Benchmark for La2CuInSe5 (Pnma)

Volume
- calculated, HSE06 hybrid DFT: 24.43 Å³/atom
- calculated, r2SCAN meta-GGA: 24.54 Å³/atom
- lab: 24.26 Å³/atom (295 K, diffraction)